At the MACE-MPA-0 (machine-learned potential) level, rhombohedral TaBiCd<sub>2</sub>O<sub>6</sub> in No. 148 shows an incompressibility of 137 GPa.
According to PBEsol, a nanosheet of PbPS<sub>3</sub> has an electron affinity (EA) of 3.92 eV.
According to PBE, a nanosheet of CoBr<sub>2</sub> has a magnetic moment of 1.00 Bohr magnetons per atom.
According to optB86b-vdW, hcp Pd has a lowest zone-center optical phonon frequency (negative if imaginary) of 65.73 cm⁻¹.
According to PBE+D3(BJ), orthorhombic Ag<sub>2</sub>HOI in No. 62 has a m<sub>h</sub>* (harmonic average over directions) of 1.481 m₀.
According to HSE06, a nanosheet of WSSe (remark: doubtful) has an electron affinity (EA) of 3.79 eV.
At the PBE level, orthorhombic NiHfGe<sub>2</sub> in No. 26 (+1% biaxial strain in the (001) plane) shows a longest Ni–neighbour distance in the first coordination sphere of 2.554 Å and a strain component in the direction normal to (001) of -1.009 %.
According to PET-OMat-S+D3(BJ) (machine-learned potential), Ca2SeSO6 in Pmn21, orthorhombic (+1.2% biaxial strain in the (001) plane) has a total energy per atom referenced to zero strain of 0.779 meV atom⁻¹ and an average in-plane stress (tensile positive) of 0.717 GPa.
According to r2SCAN, a nanosheet of SnSSe (remark: doubtful) has an ionization potential (IP) of 6.26 eV.
According to PBEsol, Si2C3 in I-4m2 (-1.2% uniaxial strain along [001]) has a lowest zone-center optical phonon frequency (negative if imaginary) of 225.2 cm⁻¹.
According to PBEsol, tetragonal Zn<sub>8</sub>AgV<sub>3</sub> in No. 123 has a density of states within about 0.4 eV of the Fermi energy of 0.588 states/eV per atom, a DOS spin polarization near E<sub>F</sub> of 2.61 % and a maximum local spin moment of 1.653 μ_B.
At the r2SCAN level, trigonal Zr<sub>3</sub>Sr<sub>2</sub>BaO<sub>9</sub> in No. 164 shows a cell volume per atom of 14.5 Å³ per atom.
According to RPBE, NbW2Mo3C6 in P3m1 (remark: doubtful: it includes the strain energy of another functional's geometry) has a formation energy per atom of -0.18 eV per atom.
At the PBE level, orthorhombic Ru<sub>7</sub>Nb<sub>5</sub>TaTi in No. 38 (-1% uniaxial strain along [100]) shows a longest Ru–neighbour distance in the first coordination sphere of 3.137 Å and an average lateral strain of 0.310 %.
According to GFN1-xTB (tight binding), rhombohedral SiGe in No. 160 (+1% biaxial strain in the (11-20) plane, other dimensions held) has a total energy per atom referenced to zero strain of 2.539 meV atom⁻¹ and an average in-plane stress (tensile positive) of 1.719 GPa.
According to GW (G₀W₀@PBE), Na2O in Fm-3m (-1.2% uniaxial strain along [111]) has a theoretical direct gap E<sub>g</sub>,dir of 3.488 eV.
At the LDA level, fluorite-type CoSi2 in Fm-3m shows a cell volume per atom of 12.3 Å³ per atom. Experimentally, CoSi2 (Fm-3m) has a volume of 12.87 Å³/atom (diffraction).
According to MACE-MPA-0 (machine-learned potential), tetragonal SnBa<sub>6</sub>SiO<sub>10</sub> in No. 121 has a cell volume per atom of 18.4 Å³ per atom.
According to PBEsol, orthorhombic SnNiCu<sub>2</sub> in No. 59 (+4.5% biaxial strain in the (001) plane) (remark: doubtful) has a longest Ni–neighbour distance in the first coordination sphere of 2.754 Å.
According to r2SCAN+D4, rhombohedral perovskite GaLaO<sub>3</sub> has a cell volume per atom of 11.7 Å³ per atom. Measurements on GaLaO3 (R-3c) find a volume of 11.91 Å³/atom (diffraction).
At the PBEsol level, V2C in Fd-3m shows a D<sub>calc</sub> of 5.876 g/cm³, an average nearest-neighbour interatomic distance of 1.995 Å, a unit cell dimension a of 8.016 Å and an average V-site bond length (3 nearest neighbors) of 1.995 Å. Experiment gives V2C (phase not stated) a density of 5.665 g/cm³ (X-ray).
According to PBE, trigonal Ag<sub>3</sub>Ni<sub>2</sub> in No. 164 has a maximum local spin moment of 0.125 μ_B.
According to PET-OMat-S (machine-learned potential), Ge2As2Te5 in P-3m1 (P-3m1 order with 43% unlike pairs) (remark: doubtful: it includes the strain energy of another functional's geometry) has an E − E(P-3m1 order, 29% unlike pairs) of 0.039 meV atom⁻¹.
At the AM05 level, Mg2ZrTiO6 in P4/mmm shows a C33 of 341.1 GPa and a C44 of 54.76 GPa.